Computed values

Q: What does LDA give for the (110) surface of Al2AsBi [I-42d] (8.5 Å film)?
A: The ionization potential is 4.98 eV.

Task: estimate the PET-OMat-S (machine-learned potential) result for MnRu₂Al₅ [I4/mmm, No. 139].
Answer: transverse speed of sound in a polycrystal 3.609 km/s and elastic Debye temperature 499.3 K

Q: What does HSE06 give for the BaMnP₂Se₈ (101̄0) surface [P3̄, No. 147] (film thickness 15.8 Å)?
A: The ionization potential is 6.16 eV.

Q: What does HISS+SOC give for a sheet of Mo2Se3Te [C2/m] (2 layers)?
A: The computed band gap is 1.62 eV.
In experiments on Mo2Se3Te (alloy, P63/mmc), the optical gap is 1.42 eV (1 layer, photoluminescence peak).

Task: estimate the HSE06 result for the Zr₆SnBi₂ (101̄0) surface [P6̄2m, No. 189] (film thickness 20.0 Å).
Answer: work function 3.61 eV

Task: estimate the PBEsol result for Nb(Ru)⁰ in NbRuIr₂ [P4/mmm, No. 123] (supercell size: 32 atoms).
Answer: density of states within about 0.4 eV of the Fermi level 0.694 states/eV per atom

Task: estimate the r2SCAN result for the LaPdSn (001) surface [Pnma, No. 62] (film thickness 11.9 Å).
Answer: surface energy 1.24 J/m²

Task: estimate the MS-B86bl result for Ga3SiCPN2 [Pm].
Answer: volume 13.1 Å³ per atom

Q: What does SevenNet-l3i5 (machine-learned potential) give for Se(Sb)⁰ (5-fold site) in KSb₂Se₄ [P1̄, No. 2] (28-atom supercell, elemental reference states) (remark: doubtful: it relaxed to a cell whose proportions differ from the given one's by over 8%)?
A: The defect formation energy is 1.17 eV.

Task: estimate the PET-OMat-S (machine-learned potential) result for the (11-20) surface of TiMnSb [P63/mmc] (4.5 Å film).
Answer: surface energy 0.84 J/m²

Task: estimate the BEEF-vdW result for the K₂NaNbO₄ (100) surface [I4̄, No. 82] (film thickness 5.7 Å).
Answer: ionization potential 4.93 eV

Q: What does r2SCAN+D3(BJ) give for the Nb₄AlC₂As (112̄0) surface [P6̄m2, No. 187] (film thickness 8.0 Å)?
A: The work function is 3.77 eV.

Q: What does r2SCAN give for YScAg4 [P4/mmm]?
A: The lattice constant a is 3.617 Å, the lattice constant c is 9.114 Å, the density is 7.871 g/cm³, the mean distance to the nearest neighbour is 2.933 Å and the shortest distance between two atoms is 2.907 Å.

Task: estimate the r2SCAN+SOC result for the (001) surface of BaIr4In6 [I-42m] (9.9 Å film).
Answer: work function 4.03 eV

Task: estimate the r2SCAN result for the HfCoSi (010) surface [Pnma, No. 62] (film thickness 9.5 Å).
Answer: surface energy 2.70 J/m²

Q: What does r2SCAN give for Re(Mo) (site 2 of 4) in a sheet of TiMo₄S₈Se₂ (1 out of 8) (remark: doubtful)?
A: The work function is 5.54 eV.

Q: What does AM05 give for the Ta₂RuPt (001) surface [C2/m, No. 12] (film thickness 14.5 Å)?
A: The density of states within about 0.2 eV of the Fermi level is 0.827 states/eV per atom.

Q: What does r2SCAN give for O substituting for S (3-fold site) in Bi5S8 [F-43m] (1 in 16)?
A: The lattice constant a is 11.61 Å, the mean distance from the doped site to its 3 nearest neighbours is 2.249 Å and the change in volume per atom is -0.888 %.

Q: What does PBEsol give for Al₃In₉P₂Sb₁₀ [Cm, No. 8]?
A: The computed band gap is 0.00 eV.

Task: estimate the PBEsol result for Y₄BiTe₃ [I4/mmm, No. 139].
Answer: elastic constant C33 170.2 GPa, elastic constant C44 12.39 GPa, Poisson's ratio (Hill average) 0.311, longitudinal speed of sound in a polycrystal 3.917 km/s, transverse speed of sound in a polycrystal 2.053 km/s and elastic Debye temperature 223.4 K

Task: estimate the vdW-DF result for Pt(Ti) in beta-Ti₃Au [Pm3̄n, No. 223] (1 out of 24) (remark: doubtful: it includes the strain energy of another functional's geometry).
Answer: substitution energy -1.15 eV

Q: What does r2SCAN+SOC give for Au(Ag) in LuAgSn [P6̄2m, No. 189] (16.7% Au-doped)?
A: The density of states within about 0.4 eV of the Fermi level is 0.159 states/eV per atom.

Q: What does BEEF-vdW give for Ta substituting for Nb (site 3 of 4) in Nb4V3C2N5 [Imm2] (25% Ta)?
A: The density of states within about 0.4 eV of the Fermi level is 0.558 states/eV per atom, the spin polarisation near the Fermi level is 9.88 %, the net spin moment of the cell is 1.321 μB and the largest spin moment on one atom is 1.166 μB.

Task: estimate the BEEF-vdW result for La₂RuNi₃As₄ [C222, No. 21].
Answer: density of states within about 0.4 eV of the Fermi level 0.597 states/eV per atom